Task: estimate the HSE06 result for WTe2 (space group P-6m2).
Answer: calculated minimum direct band gap 1.39 eV, calculated energy gap including spin-orbit interaction 0.97 eV and calculated minimum vertical band gap in the presence of SOC 1.03 eV
As measured, WTe2 (Pmn21) has a band gap of 0.07 eV (nanostructure, 1 layer, micro-focus laser ARPES at 30-40 K).

Q: What does HSE06 give for Co$_{5}$Ca$_{6}$O$_{15}$ (space group C2, #5)?
A: The calculated minimum direct band gap is 2.62 eV.

Task: estimate the HSE06 result for ScP$_{2}$O$_{7}$ (space group P2$_{1}$, #4).
Answer: calculated minimum direct band gap 0.54 eV

Task: estimate the HSE06 result for Tl3Pu3SnS8 (space group R-3m).
Answer: calculated minimum direct band gap 0.43 eV